crystal & space group & system & method & remark & result & observed \\
\hline
GaAl$_2$N$_3$ & #164 & [11-20] axis strained uniaxially by +2% & HLE16 & - & calculated smallest direct gap 4.093 eV & GaAl2N3 (alloy, P63mc): band gap = 4.87 eV (film, optical transmittance and reflectance) \\
Li3SbS4 & P-43m & - & LDA & - & birefringence (extraordinary less ordinary index) 0.000 & - \\
Cs$_2$HgTe$_2$ & #139 & - & GGA-PBEsol & - & formation energy -0.73 eV per atom & - \\
Zn5S4Te & R3m & - & Stillinger-Weber (force field) & - & bulk modulus 106 GPa & - \\
CdIn2GeO6 & R-3 & on the lattice of CdIn2SiO6 & HSE & - & calculated band gap 2.82 eV & - \\
LaPt$_3$ & #221 & - & HISS & - & density of states within about 0.2 eV of the Fermi level 0.450 states/eV per atom & - \\
Re$_2$CoSn$_3$ & #65 & keeping the Mn$_2$CoSn$_3$ lattice & PBEsol+SOC & doubtful: the result may owe much to the strain of another method's geometry & density of states within about 0.2 eV of the Fermi level 1.016 states/eV per atom; largest spin moment on one atom 0.730 μB & - \\
BeO & #216 & - & MS2 & - & volume 6.8 Å³ per atom & BeO (P63mc): volume = 6.90 Å³/atom (diffraction) \\